Q: What does HSE06 hybrid DFT give for Ti2NbAl3 (Cmmm)?
A: The Debye temperature (elastic) is 557.5 K.

Task: estimate the r2SCAN meta-GGA result for HgGeCl6 (R-3).
Answer: ΔEf -0.8 eV atom⁻¹

Q: What does PET-OMat-S (machine-learned potential) give for weberite-type La3TaO7 (+0.5% uniaxial strain parallel to [100])?
A: The ΔE vs. the undeformed cell is 0.204 meV atom⁻¹ and the longitudinal stress in uniaxial tension (+) or compression (−) is 0.854 GPa.

Task: estimate the TASK result for CaAlGeH (P3m1).
Answer: calculated minimum direct band gap 1.987 eV

Task: estimate the GGA-PBEsol result for LiAsF6 (lithium hexafluoroarsenate) (Fm-3m).
Answer: calculated minimum direct band gap 5.245 eV

Task: estimate the GGA-PBEsol result for K3BiSe4 (C2/m) (fixed Ag3BiSe4 cell).
Answer: lowest zone-center optical phonon frequency (negative if imaginary) -77.31 cm-1

Task: estimate the r2SCAN meta-GGA result for Al4PAs2Sb (P-42m) (+1.2% uniaxial strain along [110]).
Answer: a-axis lattice constant 5.787 Å, unit-cell edge length c 5.716 Å, D_calc 3.562 g/cm3, average nearest-neighbor distance 2.457 Å, distance from aluminum to the closest atom in its first coordination shell 2.417 Å and maximum first-shell bond length around aluminum 2.606 Å

Q: What does OFR2 give for TaAl3 (tantalum trialuminide) (P4/mmm)?
A: The atomic volume is 16 Å3/atom.
In the lab, TaAl3 (I4/mmm) shows a volume of 15.75 Å³/atom (293 K, diffraction).